First-principles data

- monoclinic MgTiO3 (C2/m), +4.5% biaxial strain parallel to (001): r²SCAN volume 11 Å³ per atom; vs experiment: unstrained MgTiO3 (R-3): volume = 10.26 Å³/atom (diffraction)
- orthorhombic WTiSi2 (Pmc21), +2% biaxial strain parallel to (001): PET-OMat-S (machine-learned potential) volume 15 Å³ per atom
- monoclinic ordered NiSi0.25Ge0.75 (Pm), +2% axial strain in the [010] direction: r²SCAN volume 13 Å³ per atom
- trigonal ordered In0.5Ga0.5Sb (P3m1), +3% axial strain in the [1-100] direction: PET-OMAD-S (machine-learned potential) volume 32 Å³ per atom
- FeB-type TiSi (Pnma), +1.5% biaxial strain in the (001) plane: PET-MAD-S 1.6 (machine-learned potential) volume 15 Å³ per atom
- TaVC2 (P63mc): LDA volume 12 Å³ per atom
- rhombohedral Sb2S3 (R-3m): LDA volume 23 Å³ per atom; vs experiment: Sb2S3 (Pnma): volume = 24.41 Å³/atom (diffraction)
- rhombohedral ordered In0.5Ga0.5Se (R3m): SevenNet-0+D3(BJ) (machine-learned potential) volume 27 Å³ per atom
- tetragonal YSc4Al2N7 (I4mm): GGA-PBE volume 11 Å³ per atom
- monoclinic MoTa2VO8 (Cm), -1% biaxial strain parallel to (001): PET-OMat-S (machine-learned potential) volume 14 Å³ per atom
- trigonal Cu3Zn3OS5 (P3m1): PBE+D3(BJ) volume 17 Å³ per atom
- orthorhombic CrO3 (Ama2), +0.8% biaxial strain parallel to (010): PBE+D3(BJ) volume 15 Å³ per atom; vs experiment: unstrained CrO3 (Ama2): volume = 14.71 Å³/atom (diffraction)